Computed values

formula & space group & case & method & remark & volume [Å^3/atom] & experimental value \\
\hline
WC-type MoC & - & at 12 GPa & PET-OMat-S (machine-learned potential) & - & 10.1 & - \\
Pb$_2$SnZr$_3$O$_9$ & P4/mmm & - & MACE-MPA-0 (machine-learned potential) & - & 14.8 & - \\
Er$_{12}$Mn$_2$Sn$_3$ & I4/mmm & - & DFT (PBE) & - & 26.6 & - \\
ScPO$_4$ & I$\bar{4}$ & - & DFT (PBE) & - & 22.1 & ScPO4 (I41/amd): volume 10.50 Å³/atom (diffraction) \\
bcc Mo & - & - & SevenNet-0 (machine-learned potential) & - & 15.9 & volume 15.57 Å³/atom (diffraction) \\
Co3Ni3Sn4TeS3 & Cm & -1.6% uniaxial strain along [010] & DFT (PBE) & - & 16.8 & - \\
rhombohedral LaFeO$_3$ & - & spins alternating (0001) planes & DFT (PBE) & - & 12.4 & LaFeO3 (Pnma): volume 12.11 Å³/atom (diffraction) \\
InGa$_2$BN$_4$ & Cm & at 20 GPa & PBE+D3(BJ) & - & 10.0 & - \\
2H-SiC & P63mc & started as wurtzite & PBE+D3(BJ) & - & 10.3 & volume 10.34 Å³/atom (diffraction) \\
Au3In & P-3m1 & - & PET-MAD-S 1.6 (machine-learned potential) & doubtful: it relaxed to a cell whose proportions differ from the given one's by over 8% & 19.5 & Au3In (Pmmn): volume 17.98 Å³/atom (diffraction) \\
AuSc$_{2}$NaO$_{4}$ & No. 12 & uniaxial [100] strain of -1.6% & MACE-MPA-0 (machine-learned potential) & - & 14.3 & - \\
L21 MnNi$_2$Sn & - & -1% uniaxial strain along [110] & DFT (PBEsol) & - & 13.2 & unstrained MnNi2Sn (Fm-3m): volume 13.91 Å³/atom (diffraction) \\